Computed values

YPO₄ [P6₂22] by TASK => electron band mass 0.76 m_0
TiAl₂BaO₆ [I-42m] by PBEsol => volume per atom 10.5 A^3/atom
GdNaO₂ [R-3m] by MACE-MPA-0 (machine-learned potential) => volume per atom 14.7 A^3/atom; vs experiment: GdNaO2 (I41/amd): volume 14.28 Å³/atom (diffraction)
Ni₂LaSb₂ [I4/mmm] by HSE06 (remark: doubtful: it includes the strain energy of another functional's geometry) => formation energy -0.82 eV per atom
Nb10Pb7 [P-31m], -0.8% biaxial strain in the (0001) plane by PET-MAD-S 1.6 (machine-learned potential) => volume per atom 21.1 A^3/atom
SnSi₄O₉ [C2], at 3 GPa by r2SCAN+rVV10 => reciprocal of the direction-averaged inverse hole effective mass 2.583 m_0
Ru₃WHf₂Si₃ [Amm2] by OFR2 (remark: doubtful: it includes the strain energy of another functional's geometry) => formation energy -0.69 eV per atom
WMoV₄Ti₂Ge₄ [Cm] by BEEF-vdW (remark: doubtful: it includes the strain energy of another functional's geometry) => formation energy -0.10 eV per atom
BiY₃O₆ [R-3] by vdW-DF2 => volume per atom 16.6 A^3/atom
ScRbSSe [R3m] by PBEsol => lowest ω_opt(Γ) (< 0 if imaginary) 80.58 cm⁻¹, direction-averaged optical dielectric constant 6.371, polarization-averaged long-wavelength refractive index 2.524, linear birefringence (e-ray index minus o-ray index) -0.434
NiAuRb₂F₆ [Fm-3m], with the lattice vectors of Rb₂AgNiF₆ by r2SCAN => magnetic moment per atom 0.10 μ_B/atom
C4H12I4N2 [P-1], at 4 GPa by r2SCAN => static relative permittivity 9.5